Calculations on CrB-type zirconium monosilicide with DFT-PBEsol yield a density of states within about 0.2 eV of the Fermi energy of 0.279 states/eV per atom, an average band velocity magnitude at E_F of 4.996 10⁵ m/s, a shear modulus (VRH average) of 97.34 GPa, an E_VRH of 240.7 GPa, a VRH Poisson's ratio of 0.236 and a v_L (polycrystal) of 7.009 km/s. With optB88-vdW, we obtain for tetragonal TiAgAl6 [#123] a density of states within about 0.2 eV of the Fermi energy of 0.582 states/eV per atom. With DFT-r2SCAN, we obtain for ε-FeSi-type nickel monosilicide a density of states within about 0.2 eV of the Fermi energy of 0.312 states/eV per atom, a shear modulus (VRH average) of 50.86 GPa, an E_VRH of 140.8 GPa, a C11 of 241.8 GPa, a C12 of 182.8 GPa and a C44 of 73.21 GPa. Experimentally, NiSi (Pnma) has a Young's modulus of 132 GPa (average for polycrystalline thin film). With DFT (LDA), we obtain for tetragonal aluminum (Al) [#139] a density of states within about 0.2 eV of the Fermi energy of 0.426 states/eV per atom. With WC, we obtain for tetragonal TaMoRu3Co3 [#99] a density of states within about 0.2 eV of the Fermi energy of 0.881 states/eV per atom. With DFT-HSE06, we obtain for trigonal HfNb3CN3 [#156] (on the lattice of HfZr3CN3) a density of states within about 0.2 eV of the Fermi energy of 0.269 states/eV per atom. With TM, we obtain for cubic PdIn2 [#225] a density of states within about 0.2 eV of the Fermi energy of 0.372 states/eV per atom and an average band velocity magnitude at E_F of 11.88 10⁵ m/s. With DFT-r2SCAN, we obtain for tetragonal Rh2CuAl3 [#123] a density of states within about 0.2 eV of the Fermi energy of 0.220 states/eV per atom, a polarization-averaged intraband plasma energy of 4.829 eV, a basal-plane Drude plasma energy ħω_p of 4.657 eV, a bare c-axis plasma frequency ω_p,c of 5.154 eV, a product of resistivity and electron mean free path, averaged over directions of 16.94 10⁻¹⁶ Ω m² and an in-plane ρ_0 × λ (⊥ c) of 19.72 10⁻¹⁶ Ω m². With DFT-r2SCAN, we obtain for CoAl4 [I4/mmm] a density of states within about 0.2 eV of the Fermi energy of 0.388 states/eV per atom, a shear modulus (VRH average) of 58.82 GPa, an E_VRH of 151.0 GPa, a C11 of 222.5 GPa, a C12 of 76.41 GPa and a C13 of 74.82 GPa. With rSCAN, we obtain for Pd2Si [P-62m] a density of states within about 0.2 eV of the Fermi energy of 0.194 states/eV per atom. With HSE12s, we obtain for YCoZnAl2 [I4mm] a density of states within about 0.2 eV of the Fermi energy of 0.525 states/eV per atom. Calculations on trigonal Hf3Pt2 [#164] with rSCAN yield a density of states within about 0.2 eV of the Fermi energy of 0.885 states/eV per atom. With DFT-PBEsol, we obtain for trigonal CaMn2P2 [#164] (+0.75% uniaxial strain along [0001]) a density of states within about 0.2 eV of the Fermi energy of 0.661 states/eV per atom, a spin polarization P close to the Fermi level of 14.63 %, a maximum site-projected spin moment of 1.668 Bohr magnetons, a strain energy E_s of 0.432 meV/atom and a uniaxial stress (+ tensile, − compressive) of 1.204 GPa. Measurements on CaMn2P2 (P-3m1) find an ordered moment of 4.2 μB (for Mn, give or take 0.5, at a low temperature, by neutron diffraction, on a single crystal). With AM05, we obtain for A15 vanadium-gallium a density of states within about 0.2 eV of the Fermi energy of 1.851 states/eV per atom. Calculations on tetragonal LuScZnIn [#139] (+3% biaxial strain in the (110) plane) with DFT-PBEsol yield a density of states within about 0.2 eV of the Fermi energy of 0.767 states/eV per atom, a strain energy E_s of 9.922 meV/atom and an avg. in-plane stress (+ = tension) of 2.511 GPa. With DFT-HSE06, we obtain for tetragonal Ba2P [#141] (on the lattice of Sr2P) a density of states within about 0.2 eV of the Fermi energy of 0.505 states/eV per atom. With DFT-PBEsol, we obtain for cubic LiAg [#227] a density of states within about 0.2 eV of the Fermi energy of 0.332 states/eV per atom. With r2SCAN+SOC, we obtain for hexagonal HfAg2 [#191] a density of states within about 0.2 eV of the Fermi energy of 0.584 states/eV per atom and an average band velocity magnitude at E_F of 5.529 10⁵ m/s. Calculations on Hf2Si [I4/mcm] (+1.2% biaxial strain in the (001) plane) with BEEF-vdW yield a density of states within about 0.2 eV of the Fermi energy of 0.379 states/eV per atom, a strain energy E_s of 5.036 meV/atom and an avg. in-plane stress (+ = tension) of 3.623 GPa. With optB86b-vdW, we obtain for quaternary Heusler CrFeCoGa [#216] (remark: doubtful) a density of states within about 0.2 eV of the Fermi energy of 0.483 states/eV per atom, an average band velocity magnitude at E_F of 1.829 10⁵ m/s, a spin polarization P close to the Fermi level of 15.40 % and a maximum site-projected spin moment of 2.462 Bohr magnetons. Calculations on 1T-tantalum diselenide (+2% uniaxial strain along [1-100], other dimensions held) with HSE06+D3(BJ) yield a density of states within about 0.2 eV of the Fermi energy of 0.399 states/eV per atom, an average band velocity magnitude at E_F of 6.733 10⁵ m/s, a strain energy E_s of 4.425 meV/atom and a uniaxial stress (+ tensile, − compressive) of 3.428 GPa. With optB88-vdW, we obtain for SnSi4GeC4 [Cm] a density of states within about 0.2 eV of the Fermi energy of 0.079 states/eV per atom. With DFT-PBEsol, we obtain for tetragonal Mo2RuAl [#99] a density of states within about 0.2 eV of the Fermi energy of 0.797 states/eV per atom, an average band velocity magnitude at E_F of 3.030 10⁵ m/s, a polarization-averaged intraband plasma energy of 4.271 eV, a basal-plane Drude plasma energy ħω_p of 4.569 eV, a bare c-axis plasma frequency ω_p,c of 3.603 eV and a product of resistivity and electron mean free path, averaged over directions of 10.82 10⁻¹⁶ Ω m². With SCAN, we obtain for hexagonal BaSbSi [#187] a density of states within about 0.2 eV of the Fermi energy of 0.463 states/eV per atom and an average band velocity magnitude at E_F of 6.887 10⁵ m/s. Calculations on hexagonal Mn2GaC [#194] (on the lattice of Mo2GaC) with DFT (LDA) yield a density of states within about 0.2 eV of the Fermi energy of 0.814 states/eV per atom, a spin polarization P close to the Fermi level of -18.12 % and a maximum site-projected spin moment of 2.054 Bohr magnetons. As measured, Mn2GaC (P63/mmc) has an ordered moment of 1.51 μB (film, 150 nm, for Mn, 300 K, neutron diffraction). Calculations on rhombohedral SnGe2C [#160] (-2% biaxial strain in the (0001) plane) with DFT-PBEsol yield a density of states within about 0.2 eV of the Fermi energy of 0.109 states/eV per atom, a polarization-averaged intraband plasma energy of 1.520 eV, a basal-plane Drude plasma energy ħω_p of 1.656 eV, a bare c-axis plasma frequency ω_p,c of 1.200 eV, a product of resistivity and electron mean free path, averaged over directions of 90.67 10⁻¹⁶ Ω m² and an in-plane ρ_0 × λ (⊥ c) of 78.61 10⁻¹⁶ Ω m². Calculations on tetragonal W2AlSi3 [#99] with mBEEF yield a density of states within about 0.2 eV of the Fermi energy of 0.337 states/eV per atom. With rev-vdW-DF2, we obtain for rhombohedral ordered Ti1.5Zr1.5Au [#155] (on the lattice of Ti3Nb3Au2) a density of states within about 0.2 eV of the Fermi energy of 0.910 states/eV per atom. Calculations on tetragonal ScMo2Al4 [#139] with WC yield a density of states within about 0.2 eV of the Fermi energy of 0.505 states/eV per atom. With r2SCAN+SOC, we obtain for trigonal BaAl2SiSn [#156] a density of states within about 0.2 eV of the Fermi energy of 0.194 states/eV per atom. With TM, we obtain for tetragonal CaAg2Ge2 [#139] (on the lattice of CaNi2Ge2) a density of states within about 0.2 eV of the Fermi energy of 0.234 states/eV per atom. Calculations on orthorhombic Ti4C3O [#65] with HISS yield a density of states within about 0.2 eV of the Fermi energy of 0.210 states/eV per atom.